* Heusler Ni2NbAl: GGA-PBEsol V/N 13.0 A^3/atom
* chalcopyrite CdGeP2 in I-42d: LAK V/N 23.5 A^3/atom [measured: volume = 22.15 Å³/atom (diffraction)]
* rhombohedral B4C in R-3m: MACE-MPA-0 (a learned potential that was trained on PBE), at its own relaxed structure and not DFT's V/N 7.4 A^3/atom
* rhombohedral dicalcium nitride in R-3m: OFR2 V/N 23.4 A^3/atom [measured: volume = 24.02 Å³/atom (298 K, diffraction)]
* orthorhombic silver(I) chromate: PBE0 V/N 14.4 A^3/atom [measured: volume = 13.99 Å³/atom (diffraction)]
* cubic SrF2 in Fm-3m: PBEsol, at 300 K with vibrations, on the crystal relaxed again in that V/N 16.2 A^3/atom [measured: volume = 16.26 Å³/atom (diffraction)]
* Nb3Se5Cl7 in P21/m: HSE (remark: it relaxed far from the starting structure) V/N 31.0 A^3/atom [measured: volume = 24.81 Å³/atom (diffraction)]
* ZrCl3 in P63/mcm: rVV10 V/N 26.3 A^3/atom [measured: ZrCl3 (C2/m): volume = 40.84 Å³/atom (diffraction)]